[revPBE] elemental silver: bulk modulus K = 82 GPa [experiment: bulk modulus = 103.6 GPa]
[GFN1-xTB (tight binding)] zirconium(IV) sulfide in #225: bulk modulus K = 80 GPa [experiment: ZrS2 (P-3m1): bulk modulus = 32.7 GPa (powder, synchrotron XRD without pressure medium)]
[r²SCAN] nickel germanide in #221: bulk modulus K = 151 GPa
[MACE-MPA-0 (machine-learned potential)] FeCoNiPt intermetallic in #123: bulk modulus K = 211 GPa
[optB88-vdW] InSnPBr in R3m: bulk modulus K = 29 GPa
[PBE] Mg7Nb intermetallic in #225: bulk modulus K = 51 GPa
[SevenNet-l3i5 (machine-learned potential)] Ge3Si3N8 in #146: bulk modulus K = 212 GPa
[PBEsol] aluminum gallium nitride (AlGa3N4) in #156: bulk modulus K = 192 GPa
[revPBE+D3] indium gallium antimonide (In3GaSb4) in #215: bulk modulus K = 45 GPa
[SevenNet-l3i5 (machine-learned potential)] Ga7N2As5 in #160: bulk modulus K = 66 GPa
[PET-OMAD-S (machine-learned potential)] tin zinc selenide (Sn4ZnSe5) in #139: bulk modulus K = 47 GPa
[EAM (force field)] Zr2Ti2CoPt intermetallic in #12: bulk modulus K = 140 GPa